Calculated properties

Compound	Symmetry	Theory	G (polycrystalline average) [GPa]	Polycrystalline Young's modulus E [GPa]	Poisson's ratio (polycrystalline average)	Elastic constant C$_{11}$ [GPa]	Elastic constant C$_{12}$ [GPa]	Elastic constant C$_{13}$ [GPa]	experimental value
scheelite-type CaMoO$_4$	#88	vdW-DF3-opt2	39.1	101	0.297	148	65.1	49.6	shear modulus 40 GPa (tetragonal, single crystal, 298 K, Hill average of single-crystal constants, adiabatic, ultrasonic pulse), Young's modulus 103 GPa, Poisson's ratio 0.29, C11 144.7 GPa (tetragonal, single crystal, 298 K), C12 66.4 GPa (single crystal), C13 44.6 GPa (single crystal)
ErPdSb	F-43m	BEEF-vdW	41.1	106	0.294	132	63.0	63.0	Young's modulus 123 GPa (half-Heusler, polycrystal, spark plasma sintered, PEM)
zinc-blende AlP	-	r²SCAN	51.6	130	0.260	137	67.0	67.0	-
BaTiSi3O9	P-6c2	PBE0	62.7	160	0.277	196	67.3	82.7	-
antifluorite Mg2Ge	Fm-3m	r2SCAN+rVV10	50.2	116	0.158	126	22.3	22.3	shear modulus 46.8 GPa (Voigt average from measured stiffnesses), C11 117.9 GPa (sound velocities), C12 23 GPa
uvarovite garnet Ca$_3$Cr$_2$Si$_3$O$_{12}$	-	optB88-vdW	89.0	224	0.257	292	83.8	83.8	shear modulus 92 GPa (uvarovite, garnet, single crystal, 298 K), C11 304 GPa (uvarovite, garnet, single crystal, 298 K), C12 91 GPa (uvarovite, garnet, single crystal, 298 K)
NaCrSi$_2$O$_6$	#15	DFT-LDA	73.9	186	0.261	235	99.0	67.3	-
Sr(NO3)2	Pa-3	revPBE+D3	11.0	29.4	0.333	38.6	24.9	24.9	shear modulus 13.8 GPa (298 K, Hill average of single-crystal elastic constants), Young's modulus 30.9 GPa (293 K, Hill average of single-crystal elastic constants), Poisson's ratio 0.302 (298 K, Hill average of single-crystal elastic constants), C11 42.55 GPa (293 K, ultrasonic), C12 29.21 GPa (cubic, single crystal, 293 K)
Zr$_2$SnC MAX phase	#194	DFT-LDA	89.9	224	0.247	253	73.4	105	Young's modulus 178 GPa (211 MAX phase)
h-LuMnO$_3$	#185	vdW-DF2	72.0	186	0.295	211	100	115	-
karrooite (MgTi$_2$O$_5$)	#63	BEEF-vdW	71.4	186	0.301	292	142	99.2	Young's modulus 250 GPa (298 K)
312 MAX phase Ti$_3$GeC$_2$	-	B3LYP	124	300	0.213	352	107	83.6	shear modulus 142 GPa, Young's modulus 323 GPa (ceramic), Poisson's ratio 0.19 (300 K, ultrasonic pulse echo)
topaz-OH (Al$_2$SiO$_4$(OH)$_2$)	#62	optB86b-vdW	103	253	0.229	330	77.7	121	-
geversite (PtSb$_2$)	-	OFR2	68.8	173	0.260	245	58.1	58.1	C11 260 GPa (pyrite, single crystal, 298 K, ultrasonic pulse-echo), C12 68 GPa (pyrite, single crystal, 298 K, ultrasonic pulse-echo)
Pd	-	DFT-LDA	56.1	156	0.386	274	205	205	shear modulus 43 GPa (polycrystal, coarse-grained, fully dense), Young's modulus 121 GPa, Poisson's ratio 0.3893 (cubic, 298 K), C11 227 GPa (single crystal), C12 176 GPa (cubic, single crystal, 298 K, adiabatic)
γ′-Ni$_3$Al	#221	PBE0	90.9	234	0.290	249	155	155	shear modulus 77.3 GPa (L1_2), Young's modulus 203.1 GPa (L1_2), Poisson's ratio 0.308 (γ', polycrystalline average), C11 230 GPa (L1_2, extrapolated to 0 K), C12 148 GPa (quoted from Yoo)
zircon-type LuPO4	I41/amd	rev-vdW-DF2	71.9	187	0.300	294	31.4	102	shear modulus 73.3 GPa (Hill average of elastic constants measured by Brillouin scattering), Young's modulus 192.1 GPa (Hill average of elastic constants measured by Brillouin scattering), Poisson's ratio 0.31 (Hill average of elastic constants measured by Brillouin scattering), C11 320 GPa (Brillouin scattering), C12 36 GPa (Brillouin scattering), C13 115 GPa (Brillouin scattering)
filled skutterudite CeFe4P12	-	r2SCAN+D4	149	347	0.167	385	67.9	67.9	-
ReO3-type ScF$_3$	-	MS2	42.8	112	0.306	252	18.3	18.3	-
chromite (FeCr$_2$O$_4$)	-	r2SCANh	66.8	181	0.350	261	172	172	shear modulus 104.9 GPa (chromite, spinel, single crystal, 298 K), C11 322.5 GPa (chromite, single crystal, 298 K), C12 143.7 GPa (chromite, single crystal, 298 K)
Os	#194	r2SCAN+rVV10	288	710	0.232	809	247	240	shear modulus 275.2 GPa (single crystal, Hill average of measured single-crystal constants), Young's modulus 675.2 GPa (single crystal, Hill average of measured single-crystal constants), Poisson's ratio 0.25 (hcp), C11 749.5 GPa (single crystal, 300 K), C12 229.9 GPa (single crystal, 300 K), C13 217.8 GPa (single crystal, 300 K)
C15 ZrMo2	Fd-3m	BEEF-vdW	58.5	159	0.359	255	154	154	shear modulus 66.1 GPa (C15 Laves, polycrystal, corrected for porosity, sample contains 5% Mo, pulse-echo ultrasound)
rock-salt TaC	Fm-3m	HSE06+D3	266	645	0.213	878	124	124	shear modulus 220 GPa (B1, 300 K), Young's modulus 537 GPa (face-centered cubic), Poisson's ratio 0.24 (298 K), C11 595 GPa (B1, single crystal, ultrasonics), C12 150 GPa (B1, single crystal, neutron data)
cubic NaClO$_3$	-	r2SCAN+D4	16.4	42.1	0.284	62.3	17.6	17.6	shear modulus 13.8 GPa (cubic, 298 K, Hill average of single-crystal constants, ultrasonic pulse), Poisson's ratio 0.271 (cubic, 298 K, Hill average of single-crystal constants, ultrasonic pulse), C11 48.9 GPa (single crystal, 299 K), C12 14.1 GPa (single crystal, 293 K, ultrasonic)
rock-salt YS	Fm-3m	SCAN	47.3	123	0.297	244	29.3	29.3	shear modulus 48.9 GPa (from the elastic constants, on a single crystal), Young's modulus 125.5 GPa (single crystal, isotropic average of ultrasonic single-crystal elastic constants), Poisson's ratio 0.284 (NaCl type, polycrystal), C11 250 GPa, C12 20 GPa
SmAlO$_3$	#62	revPBE+D3	116	289	0.240	289	100	109	shear modulus 123 GPa (perovskite, isotropic aggregate value)
layered LiCoO2	R-3m	AM05	88.8	223	0.257	360	107	68.4	shear modulus 80 GPa (pulse-echo ultrasound), Young's modulus 198 GPa (pulse-echo ultrasound), Poisson's ratio 0.24 (pulse-echo ultrasound)
double hexagonal close-packed La	-	r2SCAN+D4	12.7	32.2	0.268	41.0	18.2	10.6	shear modulus 14.9 GPa (dhcp), Young's modulus 38 GPa (dhcp), Poisson's ratio 0.288 (A3 (hexagonal))
ZrGeO4	I41/a	HSE	99.1	260	0.312	430	182	140	-
NaCl-type NaBr	-	SCAN	14.9	36.5	0.229	49.1	9.1	9.1	shear modulus 11 GPa (cubic, polycrystal, 293 K), Young's modulus 29 GPa, Poisson's ratio 0.26 (cubic, 293 K, polycrystal average from single-crystal data), C11 40.2 GPa (single crystal, 298 K), C12 10.13 GPa (NaCl type, single crystal, 298 K, adiabatic)
CuInTe$_2$	#122	MS2	21.3	56.1	0.315	68.8	42.1	41.7	Young's modulus 64 GPa (chalcopyrite, ultrasound), Poisson's ratio 0.313
wolframite-type InNbO$_4$	-	GGA-PBEsol	64.1	171	0.336	253	147	146	-